crystal & space group & theory & remark & result & observed \\
\hline
triclinic Ca$_2$PdV$_2$O$_8$ & P$\bar{1}$, triclinic & HSE & - & wavenumber of the most intense infrared band (HSE06) 693 cm-1; integrated molar absorption coefficient of the strongest IR line at the HSE06 level 3575 km/mol per formula unit; total IR intensity per unit volume (HSE06) 62.17 km/mol per Å³; relative contribution of the most intense peak to the total infrared intensity at the HSE06 level 32 %; highest Γ-point phonon frequency without LO–TO splitting (HSE06) 949 cm-1 & - \\
rhombohedral La$_2$NpO$_4$S & R$\bar{3}$m, rhombohedral & HSE & - & wavenumber of the most intense infrared band (HSE06) 264 cm-1; integrated molar absorption coefficient of the strongest IR line at the HSE06 level 3099 km/mol per formula unit; total IR intensity per unit volume (HSE06) 51.23 km/mol per Å³; relative contribution of the most intense peak to the total infrared intensity at the HSE06 level 44 %; highest Γ-point phonon frequency without LO–TO splitting (HSE06) 554 cm-1 & - \\
Ni$_2$SiO$_4$ spinel & - & HSE & - & wavenumber of the most intense infrared band (HSE06) 806 cm-1; integrated molar absorption coefficient of the strongest IR line at the HSE06 level 3152 km/mol per formula unit; total IR intensity per unit volume (HSE06) 75.70 km/mol per Å³; relative contribution of the most intense peak to the total infrared intensity at the HSE06 level 64 %; highest Γ-point phonon frequency without LO–TO splitting (HSE06) 845 cm-1 & highest zone-centre phonon = 849 cm⁻¹ (spinel, Raman) \\
alpha-SnS & - & HSE06+D3 & relaxed again to a c axis 6% shorter than its try's, with a line 90% as strong at 188 cm⁻¹ & wavenumber of the most intense infrared band (HSE06) 158 cm-1 & - \\